Formula  Symmetry  System  lab value  Functional  Remark  V/N [A^3/atom]
La$_{2}$NiSb  Amm2  -  -  MACE-MPA-0 (machine-learned potential)  -  28.0
Zr$_{5}$Ni$_{3}$  P4/mmm  -  -  HSEsol+SOC  -  17.5
Sc$_{2}$ZrN$_{3}$  Immm  -  -  HSE12s  -  11.4
Mg2Pb3S5  R-3m  -2% uniaxial strain along [1-100]  -  LDA  -  21.5
Ta$_{4}$Mo  R$\bar{3}$m  -  -  HSE03  -  17.5
Ca$_{2}$PAt  R$\bar{3}$m  -  -  PBEsol  -  29.7
LaBiGa2O6  R3  -  -  LDA  -  11.5
WMoCuAl$_{9}$  P312  -  -  PBEsol  -  14.9
Sc$_{2}$InAlN$_{4}$  Cmmm  -  -  PBEsol  -  10.8
SiSe2  I-42d  at 6 GPa  SiSe2 (Ibam) at ambient pressure: volume 28.25 Å³/atom (diffraction)  PET-OMAD-S (machine-learned potential)  -  21.0
TiAlTa$_{2}$C$_{4}$  P2/m  -  -  HSEsol  -  10.3
BaZrO$_{3}$ (barium zirconium oxide)  I4/mcm  -  BaZrO3 (Pm-3m): volume 14.73 Å³/atom (diffraction)  rigid-ion Morse (force field)  doubtful  14.8
InN  F-43m  -1% uniaxial strain along [110]  unstrained InN (P63mc): volume 15.39 Å³/atom (diffraction)  GFN1-xTB (tight binding)  -  17.3
In$_{6}$P$_{3}$AsSb$_{2}$  P3m1  uniaxial strain ∥ [1$\bar{1}$00]: -1.5%  -  SG4  -  28.5
BaMg2P2O8  P-3  -  -  HSE06  -  15.3
ZrVB4  P6/mmm  -  -  PET-MAD-S 1.6 (machine-learned potential)  -  9.0
Ga3AlN4  R3m  -  -  r2SCAN+D3(BJ)  -  11.0
CsRbAuI  F$\bar{4}$3m  -  -  OFR2  -  39.9
Y$_{2}$Ni$_{8}$SnGe  Immm  -  -  HSEsol  -  14.0
BaMg$_{4}$Sn$_{2}$Si  P4/mmm  -  -  PET-MAD-S 1.6 (machine-learned potential)  -  26.1
ZrNbWPd  Immm  -  -  r2SCAN  -  17.3
InAl$_{2}$N$_{3}$  Imm2  +2.4% isotropic strain within the (001) plane  -  r2SCAN  -  12.1
Ba$_{6}$MoWO$_{12}$  R$\bar{3}$  -  -  PET-OMat-S (machine-learned potential)  -  19.2
Cs$_{3}$RbPd$_{2}$TeSe$_{3}$  P1  -  -  vdW-DF3-opt2  -  32.6